MoReS<sub>2</sub>Se<sub>2</sub> (P3m1), pressure: 3 GPa
functional: optB88-vdW
volume: 18.3 Å³/atom

SiGe (R-3m)
functional: GFN1-xTB (tight binding)
remark: without LO-TO splitting
highest zone-center phonon frequency: 436 cm-1
measured: Si0.5Ge0.5 (diamond-type random alloy, Fd-3m): highest zone-centre phonon = 490 cm⁻¹ (film, 300 K, Raman scattering)

InS, two-dimensional crystal
functional: RPBE
ionization energy: 5.60 eV

CoBrCl, two-dimensional crystal, biaxially strained in plane by +1.5%
functional: MACE-MPA-0 (machine-learned potential)
remark: without LO-TO splitting
highest zone-center phonon frequency: 197 cm-1

TiZrCN (P4/mmm), uniaxial [100] strain of +3%, laterally clamped
functional: DFT-PBEsol
remark: without LO-TO splitting
highest zone-center phonon frequency: 584 cm-1

In2CeAs2 (P-3m1)
functional: DFT-PBE
remark: doubtful
lattice constant c: 6.483 Å

half-Heusler ScPdSb
functional: rev-vdW-DF2
Poisson's ratio (Hill average): 0.306
longitudinal speed of sound in a polycrystal: 4.845 km/s
transverse speed of sound in a polycrystal: 2.562 km/s
elastic Debye temperature: 308.0 K

Ga<sub>3</sub>NP<sub>2</sub> (P3m1)
functional: r2SCAN+rVV10
bulk modulus: 105 GPa

NiZnSe<sub>2</sub> (R-3m), (0001) plane strained biaxially by -1.6%
functional: DFT-PBEsol
calculated band gap: 0.00 eV

Pb<sub>4</sub>SnTe<sub>5</sub> (I4/mmm)
functional: DFT-PBEsol
elastic constant C13: 3.65 GPa
elastic constant C33: 129.0 GPa
elastic constant C44: 15.12 GPa
Poisson's ratio (Hill average): 0.244
longitudinal speed of sound in a polycrystal: 3.214 km/s
transverse speed of sound in a polycrystal: 1.871 km/s

AgBiI<sub>4</sub> (Imma)
functional: PBE0@PBE
calculated smallest direct gap: 2.949 eV
measured: AgBiI4 (alloy, Fd-3m): smallest direct gap = 1.8 eV (film, UV-vis absorption)

In<sub>3</sub>GaTe<sub>2</sub>Se<sub>2</sub> (P3m1), uniaxial [1-100] strain of +2%, laterally clamped
functional: r2SCAN+D3(BJ)
hole mass (harmonic mean over directions): 0.169 m_e
energy relative to the unstrained cell: 2.461 meV/atom
uniaxial stress, positive in tension: 1.274 GPa